Computed values

Crystal; Symmetry; experiment; Method; Remark; Result
DyYbHf; #59; -; r²SCAN; -; atomic volume 28.6 Å^3/atom
cochromite (CoCr2O4); -; formation enthalpy = -1430 kJ/mol (298 K, thermochemical tables); r²SCAN+U; -; E_f -2.13 eV per atom
Ba2Sr3(BO3)3Cl; C2221; -; r²SCAN; -; E_f -3.06 eV per atom
Hf2Ta2B2C3; P-3m1; -; r²SCAN; -; E_f -0.90 eV per atom
Ba2SnO3; P63/mcm; -; r²SCAN; -; "mass per unit volume 6.01 g/cm³; energy above the lowest-energy combination of other phases 273 meV per atom; atomization energy per atom 4.82 eV per atom"
MnFe2O4; #166; MnFe2O4 (Fd-3m): formation enthalpy = -1226.3 kJ/mol, or -1.8157 eV/atom (298 K); r²SCAN+U+rVV10; -; E_f -1.69 eV per atom
MgWMo2Se6; #1; -; r²SCAN+rVV10; -; magnetic moment per atom 0.00 μB per atom
LiMnAs; P4/nmm; -; r²SCAN+rVV10; -; magnetic moment per atom 0.00 μB per atom
Hf8N5; #115; -; r²SCAN; -; "G-modulus 92 GPa; E 242 GPa"
SrV2O4; #141; -; r²SCAN+U; -; "mass per unit volume 4.71 g/cm³; energy above the lowest-energy combination of other phases 111 meV per atom"
Nb2MoO7; #15; -; r²SCAN+rVV10; -; "mass per unit volume 5.58 g/cm³; energy above the lowest-energy combination of other phases 46 meV per atom; atomization energy per atom 6.60 eV per atom; DOS at the Fermi level 0.11 per eV per atom"
Li6LaAs3; #166; -; r²SCAN; -; atomic volume 17.3 Å^3/atom
LiV4TlC42S8; #1; -; r²SCAN; -; "G-modulus 65 GPa; E 156 GPa"
Y2VTe5; Pbcm; -; r²SCAN+rVV10; -; "mass per unit volume 6.23 g/cm³; energy above the lowest-energy combination of other phases 79 meV per atom; atomization energy per atom 4.45 eV per atom; DOS at the Fermi level 0.26 per eV per atom"
Li3Ba2EuBi3; #193; -; r²SCAN+rVV10; the magnetic order is undecided; "maximum local moment m_max 6.97 Bohr magnetons; spontaneous magnetization 0.29 T; energetic preference for ferromagnetism over the lowest-lying alternative ordering 0.0 meV per magnetic atom"
GaAl2BN4; #4; -; r²SCAN; -; atomic volume 9.9 Å^3/atom